Al3Ag (Pm-3m) by PET-OMAD-S (machine-learned potential) => vt (polycrystal) 2.629 km/s, Debye temperature from elastic constants 346.2 K
ordered BeTe0.5Se0.5 (P-4m2) by PET-OMAD-S (machine-learned potential) => vt (polycrystal) 2.976 km/s, Debye temperature from elastic constants 365.3 K
ordered FeSe0.5S1.5 (Pm) by PBEsol => vt (polycrystal) 4.666 km/s, Debye temperature from elastic constants 639.5 K
ordered Sc0.75In0.25N (Pm-3m) by PET-OMAD-S (machine-learned potential) => vt (polycrystal) 4.987 km/s, Debye temperature from elastic constants 727.0 K
AgRh3 (Pm-3m) by PBEsol => vt (polycrystal) 2.822 km/s, Debye temperature from elastic constants 388.2 K
CaMg7Ge4 (P-43m) by PET-OMAD-S (machine-learned potential) => vt (polycrystal) 3.232 km/s, Debye temperature from elastic constants 377.4 K
sphalerite (zinc sulphide), +1% biaxial strain parallel to (001) by PBEsol => vt (polycrystal) 2.869 km/s, Debye temperature from elastic constants 356.1 K [measured: unstrained ZnS (cubic, F-43m): Debye temperature = 315 K (300 K); unstrained ZnS (sphalerite, F-43m): transverse speed of sound = 2.56 km/s]
BeZnSe2 (R3m), +0.5% biaxial strain parallel to (0001) by PBEsol => vt (polycrystal) 2.752 km/s, Debye temperature from elastic constants 337.5 K
ordered HfSi0.25Ge0.75S (I-42m) by PBEsol => vt (polycrystal) 3.226 km/s, Debye temperature from elastic constants 416.4 K
ordered ZnS0.5Se0.5 (P3m1), +1.6% biaxial strain parallel to (0001) by PBEsol => vt (polycrystal) 2.525 km/s, Debye temperature from elastic constants 303.4 K
Be3CdTe4 (P-43m) by PBEsol => vt (polycrystal) 2.280 km/s, Debye temperature from elastic constants 258.9 K
alpha-germanium monotelluride (R3m), +1.6% biaxial strain parallel to (0001) by PBEsol => vt (polycrystal) 1.922 km/s, Debye temperature from elastic constants 213.0 K [measured: unstrained GeTe (R3m): transverse speed of sound = 1.8 km/s (polycrystal, resonant ultrasound spectroscopy), Debye temperature = 166 K (calorimetric, low-temperature limit)]